Calculated properties

Compound, Symmetry, Case, Method, Calculated band gap [eV], experiment
CdI2-type NiO2, -, -0.75% biaxial strain in the (0001) plane, LDA, 0.5, -
Hf2PbBaO6, Pmm2, -, PBE0@PBE, 5.7, -
AlGa3N4, Cm, -, HSE06@PBE, 3.5, "Al0.25Ga0.75N (alloy): optical gap 4.2 eV (film, nanostructure, 10 K, approximate absorption edge, waveguide layer in GaN quantum dot heterostructure, photoluminescence excitation)"
Bi2LiKO6, R3m, -, LAK, 0.0, -
SnFe5N6, C2/m, -, PBEsol, 0.0, -
alpha-Fe, -, "+2.4% uniaxial strain along [001], other dimensions held", LAK, 0.0, "unstrained Fe (Im-3m): band gap 0 eV (a metal, no gap)"
R8 Si, R-3, +2% biaxial strain in the (0001) plane, PW91, 0.0, "unstrained Si (phase not stated): band gap 1.12 eV (indirect, intrinsic)"
Al2PAs, C2, -, PBE+rVV10L, 1.4, -
Sn4Si4C5Ge3, Pm, -1.5% biaxial strain in the (100) plane, r²SCAN, 0.0, -
Zn2MgS3, P3m1, -, HSE06@PBE, 3.7, -
Ti3ZrSi8, C222, +1% biaxial strain in the (001) plane, PBE, 0.0, -
Sr2ZrSnO6, I4/m, -, SCAN, 4.8, -